Computed values

MACE-MPA-0 (machine-learned potential) run on TiNbSi₄ (F222, orthorhombic) finished: Voigt–Reuss–Hill shear modulus = 122.0 GPa, aggregate Young's modulus Y (VRH) = 299.5 GPa
PET-OMat-S (machine-learned potential) run on Cd4Zn4S6TeSe (Fmm2) finished: Voigt–Reuss–Hill shear modulus = 22.21 GPa, aggregate Young's modulus Y (VRH) = 58.73 GPa, highest Γ-point phonon frequency of the simulation cell = 291.6 cm-1, mixing energy relative to Cd₂Zn₂S₃Se and Cd₂Zn₂S₃Te in the Pmm2 structure = 0.985 meV atom⁻¹
SevenNet-0 (machine-learned potential) run on ordered Sn₀.₅Si₀.₅O₂ (P2₁, monoclinic) finished: Voigt–Reuss–Hill shear modulus = 15.35 GPa, aggregate Young's modulus Y (VRH) = 36.55 GPa, VRH Poisson's ratio = 0.191
GGA-PBE run on GaAlNP (R3m, rhombohedral) finished: Voigt–Reuss–Hill shear modulus = 50.77 GPa, aggregate Young's modulus Y (VRH) = 130.4 GPa, second-order elastic constant C11 = 160.4 GPa, second-order elastic constant C12 = 68.25 GPa, second-order elastic constant C13 = 52.86 GPa, second-order elastic constant C33 = 248.4 GPa
PET-OMat-S (machine-learned potential) run on PdNiGeSi (Pmn21) finished: Voigt–Reuss–Hill shear modulus = 49.87 GPa, aggregate Young's modulus Y (VRH) = 133.3 GPa
PET-MAD-S 1.6 (machine-learned potential) run on ordered Hf₂.₅Zr₀.₅N₂ (Pm, monoclinic) finished: Voigt–Reuss–Hill shear modulus = 115.5 GPa, aggregate Young's modulus Y (VRH) = 286.0 GPa, highest Γ-point phonon frequency of the simulation cell = 528.1 cm-1, mixing energy relative to Hf₃N₂ and Zr₃N₂ in the R-3m structure = 0.703 meV atom⁻¹, VRH Poisson's ratio = 0.238, polycrystalline longitudinal sound velocity = 5.211 km/s
PET-MAD-S 1.6+D3(BJ) (machine-learned potential) run on LiBiI₄ (Imma, orthorhombic) finished: Voigt–Reuss–Hill shear modulus = 8.18 GPa, aggregate Young's modulus Y (VRH) = 20.66 GPa, highest Γ-point phonon frequency of the simulation cell = 237.2 cm-1, VRH Poisson's ratio = 0.262, polycrystalline longitudinal sound velocity = 2.167 km/s, transverse wave speed c_T in a polycrystalline solid = 1.230 km/s
AM05 run on galena (lead sulfide) finished: Voigt–Reuss–Hill shear modulus = 31.57 GPa, aggregate Young's modulus Y (VRH) = 79.60 GPa, second-order elastic constant C11 = 137.9 GPa, second-order elastic constant C12 = 14.30 GPa, second-order elastic constant C44 = 19.42 GPa, VRH Poisson's ratio = 0.261 [measured: shear modulus 31.9 GPa (galena, single crystal, 298 K), Young's modulus 68.95 GPa (polycrystal, resonant ultrasound spectroscopy), C11 127 GPa (galena, single crystal, 298 K), C12 29.8 GPa (cubic), C44 24.8 GPa (galena, single crystal, 298 K), Poisson's ratio 0.28 (rock salt, ultrasonic sound velocity)]
rigid-ion Morse (force field) run on cubic barium zirconate (Pm-3m, cubic) finished: Voigt–Reuss–Hill shear modulus = 104.3 GPa, aggregate Young's modulus Y (VRH) = 262.3 GPa, second-order elastic constant C11 = 375.9 GPa, second-order elastic constant C12 = 82.81 GPa, second-order elastic constant C44 = 82.80 GPa, VRH Poisson's ratio = 0.258 [measured: shear modulus 97.2 GPa (polycrystal, 96% dense, 298 K), Young's modulus 240.5 GPa (polycrystal, 96% dense, 298 K), Poisson's ratio 0.31]
PET-OMAD-S (machine-learned potential) run on ordered Mg₃PSb₀.₅As₀.₅ (C2/m, monoclinic) finished: Voigt–Reuss–Hill shear modulus = 30.01 GPa, aggregate Young's modulus Y (VRH) = 75.03 GPa, highest Γ-point phonon frequency of the simulation cell = 352.9 cm-1
PET-MAD-S 1.6 (machine-learned potential) run on Ta₆C₂N (P312, trigonal) finished: Voigt–Reuss–Hill shear modulus = 130.5 GPa, aggregate Young's modulus Y (VRH) = 335.4 GPa, highest Γ-point phonon frequency of the simulation cell = 670.6 cm-1, mixing energy relative to Ta₂N and Ta₂C in the P-31m structure = -7.852 meV atom⁻¹, VRH Poisson's ratio = 0.285, polycrystalline longitudinal sound velocity = 5.335 km/s
GGA-PBEsol run on In₂GaP₂Sb (P3m1, trigonal) (remark: doubtful) finished: Voigt–Reuss–Hill shear modulus = 18.94 GPa, aggregate Young's modulus Y (VRH) = 51.25 GPa, second-order elastic constant C11 = 81.52 GPa, second-order elastic constant C12 = 54.01 GPa, second-order elastic constant C13 = 33.18 GPa, second-order elastic constant C33 = 120.1 GPa
PET-OMAD-S (machine-learned potential) run on ordered Ga₀.₆Al₀.₄As₀.₂Sb₀.₈ (Cm, monoclinic) finished: Voigt–Reuss–Hill shear modulus = 28.88 GPa, aggregate Young's modulus Y (VRH) = 73.02 GPa
MACE-MPA-0 (machine-learned potential) run on PdNiSi₂ (P2₁, monoclinic) finished: Voigt–Reuss–Hill shear modulus = 40.41 GPa, aggregate Young's modulus Y (VRH) = 111.9 GPa
PET-OMat-S (machine-learned potential) run on PtCu₂Al₂ (C2/m, monoclinic) finished: Voigt–Reuss–Hill shear modulus = 47.31 GPa, aggregate Young's modulus Y (VRH) = 128.2 GPa, VRH Poisson's ratio = 0.354, polycrystalline longitudinal sound velocity = 4.779 km/s, transverse wave speed c_T in a polycrystalline solid = 2.270 km/s, θ_D from elastic constants = 318.5 K
MEAM (force field) run on Fe4Co6Mn5Ni (Fmmm) finished: Voigt–Reuss–Hill shear modulus = 62.55 GPa, aggregate Young's modulus Y (VRH) = 168.6 GPa, highest Γ-point phonon frequency of the simulation cell = 275.1 cm-1, mixing energy relative to Fe₂Co₃Ni₃ and Fe₂Co₃Mn₃ in the Pmmm structure = -8.694 meV atom⁻¹, VRH Poisson's ratio = 0.347, polycrystalline longitudinal sound velocity = 5.715 km/s
GFN1-xTB (tight binding) run on ordered Ge₀.₂₅Si₀.₇₅ (C2/m, monoclinic) finished: Voigt–Reuss–Hill shear modulus = 43.50 GPa, aggregate Young's modulus Y (VRH) = 110.7 GPa, VRH Poisson's ratio = 0.273, H_V (empirical estimate) = 6.568 GPa, polycrystalline longitudinal sound velocity = 6.943 km/s, transverse wave speed c_T in a polycrystalline solid = 3.881 km/s
GFN1-xTB (tight binding) run on zinc-blende indium phosphide (F-43m, cubic) finished: Voigt–Reuss–Hill shear modulus = 24.67 GPa, aggregate Young's modulus Y (VRH) = 66.04 GPa, second-order elastic constant C11 = 90.26 GPa, second-order elastic constant C12 = 56.96 GPa, second-order elastic constant C44 = 32.12 GPa, VRH Poisson's ratio = 0.338 [measured: shear modulus 33 GPa, Young's modulus 95 GPa (polycrystal), C11 101 GPa, C12 56.1 GPa, C44 45.6 GPa (zincblende, 300 K), Poisson's ratio 0.292 (isotropic average of measured elastic constants)]
PET-OMat-S (machine-learned potential) run on TiMoWNiGe₈ (Pm, monoclinic) finished: Voigt–Reuss–Hill shear modulus = 65.06 GPa, aggregate Young's modulus Y (VRH) = 163.3 GPa, highest Γ-point phonon frequency of the simulation cell = 294.2 cm-1, mixing energy relative to TiMo₂NiGe₈ and TiW₂NiGe₈ in the Pm structure = 0.930 meV atom⁻¹, VRH Poisson's ratio = 0.255, polycrystalline longitudinal sound velocity = 4.904 km/s
MACE-MPA-0 (machine-learned potential) run on SrCH₂O₃Cl (C2/m, monoclinic) finished: Voigt–Reuss–Hill shear modulus = 14.30 GPa, aggregate Young's modulus Y (VRH) = 37.14 GPa, highest Γ-point phonon frequency of the simulation cell = 3299 cm-1, VRH Poisson's ratio = 0.299, polycrystalline longitudinal sound velocity = 4.299 km/s, transverse wave speed c_T in a polycrystalline solid = 2.303 km/s
PET-MAD-S 1.6 (machine-learned potential) run on ordered InSb₀.₁P₀.₃As₀.₆ (P1, triclinic) finished: Voigt–Reuss–Hill shear modulus = 25.40 GPa, aggregate Young's modulus Y (VRH) = 66.30 GPa, highest Γ-point phonon frequency of the simulation cell = 307.3 cm-1, mixing energy relative to In₅P₂As₃ and In₅Sb₂As₃ in the C2 structure = 6.469 meV atom⁻¹, VRH Poisson's ratio = 0.305, H_V (empirical estimate) = 3.836 GPa
PET-OMAD-S (machine-learned potential) run on Ca₂SbCl (P3m1, trigonal) finished: Voigt–Reuss–Hill shear modulus = 8.47 GPa, aggregate Young's modulus Y (VRH) = 23.24 GPa, second-order elastic constant C11 = 49.09 GPa, second-order elastic constant C12 = 20.96 GPa, second-order elastic constant C13 = 20.10 GPa, second-order elastic constant C33 = 49.90 GPa
MACE-MPA-0 (machine-learned potential) run on MoGeSi (C2/m, monoclinic) finished: Voigt–Reuss–Hill shear modulus = 148.0 GPa, aggregate Young's modulus Y (VRH) = 352.1 GPa, VRH Poisson's ratio = 0.190, polycrystalline longitudinal sound velocity = 7.172 km/s, transverse wave speed c_T in a polycrystalline solid = 4.438 km/s, θ_D from elastic constants = 597.7 K
MACE-MPA-0 (machine-learned potential) run on Si₅CGe₄ (R3m, rhombohedral) finished: Voigt–Reuss–Hill shear modulus = 37.70 GPa, aggregate Young's modulus Y (VRH) = 97.57 GPa, second-order elastic constant C11 = 133.7 GPa, second-order elastic constant C12 = 57.73 GPa, second-order elastic constant C13 = 45.16 GPa, second-order elastic constant C33 = 147.8 GPa